First-principles data

Task: estimate the DFT-HSE06 result for cadmium on the indium site (Cd_In) (site 4 of 5) in indium gallium arsenide In5Ga2As7 (space group Cm) (1 out of 15).
Answer: calculated width of the largest electronic gap close to E_F 0.213 eV and calculated energy gap between occupied and unoccupied states 0.000 eV

Q: What does HLE16 give for gold on the phosphorus site (Au_P) in wurtzite-derived Mg2PN3 (1 out of 6) (remark: doubtful: the moment doesn't fit the electron count, so bands are partly filled on this k-mesh)?
A: The calculated width of the largest electronic gap close to E_F is 2.969 eV and the calculated energy gap between occupied and unoccupied states is 0.000 eV.
Experiment gives undoped Mg2PN3 (Cmc21) a band gap of 5.3 eV (powder, N K-edge X-ray emission and absorption spectroscopy).